First-principles data

Q: What does rSCAN give for Mg2Y2MnS6 (C2/m, No. 12)?
A: The net magnetic moment is 0.45 μB per atom.

Q: What does optB88-vdW give for 211 MAX phase Hf2AlC?
A: The computed band gap is 0.00 eV.

Q: What does mTASK give for Y4Ag3In (P4/mmm)?
A: The density of states within about 0.2 eV of the Fermi level is 0.571 states/eV per atom.

Task: estimate the DFT (PBEsol) result for HgZn3Se2Te2 (Pmm2).
Answer: shear modulus (Hill average) 21.57 GPa, Young's modulus (Hill average) 57.11 GPa, Poisson's ratio (Hill average) 0.324, longitudinal speed of sound in a polycrystal 3.621 km/s and transverse speed of sound in a polycrystal 1.848 km/s

Task: estimate the DFT-LDA result for SnZn4S3Se2 (Imm2, No. 44).
Answer: computed band gap 0.57 eV

Q: What does DFT (r2SCAN) give for AgGaSO (C2) (remark: doubtful: a label or description may not fit the structure that was computed)?
A: The volume is 17.1 Å³ per atom.

Q: What does r²SCAN+SOC give for wurtzite ZnPo (+2% biaxial strain in the (0001) plane)?
A: The volume is 33.0 Å³ per atom.
When unstrained ZnPo (F-43m) is measured, the volume is 31.39 Å³/atom (diffraction).

Q: What does PET-OMat-S (machine-learned potential) give for FeRh2Ga3 (P4/mmm, No. 123)?
A: The shear modulus (Hill average) is 78.12 GPa, the Young's modulus (Hill average) is 204.3 GPa, the elastic constant C11 is 279.6 GPa, the elastic constant C12 is 122.6 GPa, the elastic constant C13 is 125.3 GPa and the elastic constant C33 is 288.7 GPa.

Task: estimate the DFT (PBEsol) result for Ga3In3P2Sb4 (Cm, No. 8) (-3% biaxial strain in the (001) plane).
Answer: lattice constant a 7.194 Å, lattice constant b 12.56 Å, lattice constant c 7.585 Å, density 5.623 g/cm³, mean distance to the nearest neighbour 2.500 Å and shortest distance from P to its first shell of neighbours 2.384 Å

Q: What does DFT (r2SCAN) give for Rh6CoPt (Cmmm, No. 65)?
A: The formation energy is 0.00 eV per atom.

Task: estimate the DFT (PBEsol) result for Hg3SeTe2 (I-4m2, No. 119).
Answer: lattice constant a 4.538 Å, lattice constant c 19.07 Å, density 7.912 g/cm³, mean distance to the nearest neighbour 2.752 Å, shortest distance from Te to its first shell of neighbours 2.810 Å and longest distance from Te to its first shell of neighbours 2.812 Å

Task: estimate the GLLB-SC result for SrTe3 (P-421m, No. 113) (at 1 GPa).
Answer: computed smallest direct gap 1.541 eV